Simulation summary

PET-OMat-S (machine-learned potential) run on AlTaC2 [P3m1] finished: bulk modulus B = 171 GPa
PET-MAD-S 1.6 (machine-learned potential) run on hafnium tantalum niobium nitride (HfTaNb2N4) [P3m1, No. 156] finished: bulk modulus B = 257 GPa
MACE-MPA-0 (machine-learned potential) run on ThAu intermetallic [Cmcm, No. 63] finished: bulk modulus B = 87 GPa
GFN1-xTB (tight binding) run on Pd finished: bulk modulus B = 150 GPa [expt.: bulk modulus = 193.06 GPa (cubic, 298 K)]
DFT-PBE run on cobalt chromium silicide (Co2CrSi) [Fm-3m, No. 225] finished: bulk modulus B = 226 GPa
SevenNet-0 (machine-learned potential) run on zirconium manganese cobalt telluride (Zr12MnCoTe4) [P-62m, No. 189] finished: bulk modulus B = 99 GPa
PET-OMAD-S (machine-learned potential) run on La3Sn intermetallic [Pm-3m, No. 221] finished: bulk modulus B = 47 GPa
rev-vdW-DF2 run on Pb4SSe3 [Pmm2, No. 25] finished: bulk modulus B = 49 GPa
rigid-ion Morse (force field) run on TiSiO4 [Pmc21] finished: bulk modulus B = 23 GPa
PET-OMAD-S (machine-learned potential) run on NbMo3N4 [C2/m] finished: bulk modulus B = 327 GPa
DFT (LDA) run on Ge2SSe3 [P3m1] finished: bulk modulus B = 41 GPa
vdW-DF-C09 run on copper tantalum oxide (CuTaO3) [R-3c, No. 167] finished: bulk modulus B = 236 GPa
PET-OMat-S (machine-learned potential) run on lanthanum ruthenium iron oxide (LaRu2FeO6) [R3, No. 146] finished: bulk modulus B = 169 GPa
PET-OMAD-S (machine-learned potential) run on Pb3S2Se [Cmmm, No. 65] finished: bulk modulus B = 52 GPa
DFT-PBEsol run on SnSi5C6 [P3m1, No. 156] finished: bulk modulus B = 202 GPa
PET-MAD-S 1.6 (machine-learned potential) run on cubic perovskite SrZrO3 finished: bulk modulus B = 158 GPa [expt.: SrZrO3 (Pnma): bulk modulus = 157 GPa (powder, quoted from McKnight et al. and Knight and Bull)]